Simulation summary

r2SCAN+rVV10 gives Li7Sn2 [Cmmm] (+1.5% strain along [010], no Poisson relaxation) a near-Fermi-level density of states (DOS, window half-width ≈ 0.4 eV) of 0.146 states/eV per atom, an energy relative to the unstrained structure of 0.810 meV/atom and a uniaxial stress σ (positive in tension) of 0.994 GPa.

r2SCAN gives WAl5 [P6_322] (-0.8% strain applied along the [0001] axis) a near-Fermi-level density of states (DOS, window half-width ≈ 0.4 eV) of 0.168 states/eV per atom, an energy relative to the unstrained structure of 0.803 meV/atom and a uniaxial stress σ (positive in tension) of -2.320 GPa.

Measurements on unstrained FeI2 (P-3m1) find an ordered moment of 3.7 μB (for Fe). PBEsol predicts that iron(II) iodide [P-3m1] (ε_biax = -4.5% in the (0001) plane) has a near-Fermi-level density of states (DOS, window half-width ≈ 0.4 eV) of 1.013 states/eV per atom and a highest spin magnetic moment among all atomic sites of 3.234 μB.

LDA predicts that HfTiTa2Nb2C6 [P3m1] has a near-Fermi-level density of states (DOS, window half-width ≈ 0.4 eV) of 0.304 states/eV per atom.

PBEsol predicts that Ta3V7Ge6 [P-62m] (ε_biax = +1.5% in the (10-10) plane) has a near-Fermi-level density of states (DOS, window half-width ≈ 0.4 eV) of 0.744 states/eV per atom, an energy relative to the unstrained structure of 7.278 meV/atom and a mean in-plane normal stress in the tension-positive convention of 5.421 GPa.

WC gives Mo2Ni3P [P6_3/mmc] (biaxially strained by -2.25% in the (10-10) plane, cell otherwise fixed) a near-Fermi-level density of states (DOS, window half-width ≈ 0.4 eV) of 0.793 states/eV per atom.

PW91 predicts that TiMnS4 [P2_1/c] has a near-Fermi-level density of states (DOS, window half-width ≈ 0.4 eV) of 0.704 states/eV per atom, a spin polarization near the Fermi level of -15.52 % and a highest spin magnetic moment among all atomic sites of 1.830 μB.

PBEsol predicts that Ta2NbWO8 [Imm2] (ε_biax = -0.8% in the (001) plane) has a near-Fermi-level density of states (DOS, window half-width ≈ 0.4 eV) of 0.389 states/eV per atom, an energy relative to the unstrained structure of 1.688 meV/atom and a mean in-plane normal stress in the tension-positive convention of -2.742 GPa.

AM05 gives MoRuPt4Si6 [Pm] ([010]–[001] shear strain: +2.25%) a near-Fermi-level density of states (DOS, window half-width ≈ 0.4 eV) of 0.290 states/eV per atom, an energy relative to the unstrained structure of 2.917 meV/atom and a shear component of the stress tensor of 2.877 GPa.

PBE gives W2NbMoGe2Si6 [Pm] (+2% biaxial strain in the (001) plane, other dimensions held) a near-Fermi-level density of states (DOS, window half-width ≈ 0.4 eV) of 0.243 states/eV per atom.

WC gives La4Mn3FeSi4 [Pmm2] a near-Fermi-level density of states (DOS, window half-width ≈ 0.4 eV) of 0.843 states/eV per atom, a spin polarization near the Fermi level of -37.04 % and a highest spin magnetic moment among all atomic sites of 1.956 μB.

PBEsol gives Re2PtGa [Pmmm] a near-Fermi-level density of states (DOS, window half-width ≈ 0.4 eV) of 0.813 states/eV per atom.

PBEsol predicts that Li2Pt5Zn5 [Cmm2] (ε_biax = -1.5% in the (001) plane) has a near-Fermi-level density of states (DOS, window half-width ≈ 0.4 eV) of 0.344 states/eV per atom, an energy relative to the unstrained structure of 4.952 meV/atom and a mean in-plane normal stress in the tension-positive convention of -3.310 GPa.

rSCAN gives Nb2WMoS8 [P3m1] (remark: doubtful) a near-Fermi-level density of states (DOS, window half-width ≈ 0.4 eV) of 0.337 states/eV per atom.

LAK gives Ta2W2Ge3Si5 [Pm] a near-Fermi-level density of states (DOS, window half-width ≈ 0.4 eV) of 0.233 states/eV per atom.

PBEsol gives MnZn4 [Im-3m] (remark: not the ground state; doubtful) a near-Fermi-level density of states (DOS, window half-width ≈ 0.4 eV) of 0.753 states/eV per atom.

WC gives Ti3C2Ge MAX phase a near-Fermi-level density of states (DOS, window half-width ≈ 0.4 eV) of 0.319 states/eV per atom.

PBE gives Ti4Ni4GeSi3 [Pm] a near-Fermi-level density of states (DOS, window half-width ≈ 0.4 eV) of 0.536 states/eV per atom.

LDA predicts that HfZrRuN3 [P2_1/m] has a near-Fermi-level density of states (DOS, window half-width ≈ 0.4 eV) of 0.336 states/eV per atom.

rev-vdW-DF2 gives PbSiCSn [P3m1] (under 1.5 GPa pressure) a near-Fermi-level density of states (DOS, window half-width ≈ 0.4 eV) of 0.341 states/eV per atom.

PW91 predicts that WMoZn12 [R-3m] (remark: doubtful) has a near-Fermi-level density of states (DOS, window half-width ≈ 0.4 eV) of 0.375 states/eV per atom and a spin polarization near the Fermi level of -15.47 %.

LDA gives Ag2CoSnO4 [C2/m] (spin-paired calculation) a near-Fermi-level density of states (DOS, window half-width ≈ 0.4 eV) of 0.324 states/eV per atom.

rev-vdW-DF2 predicts that Pb2Si4C5Ge [P3m1] has a near-Fermi-level density of states (DOS, window half-width ≈ 0.4 eV) of 0.155 states/eV per atom.

PBE predicts that Nb3Si [I-4] (ε_biax = -1.5% in the (001) plane) has a near-Fermi-level density of states (DOS, window half-width ≈ 0.4 eV) of 0.737 states/eV per atom, an energy relative to the unstrained structure of 4.322 meV/atom and a mean in-plane normal stress in the tension-positive convention of -2.897 GPa.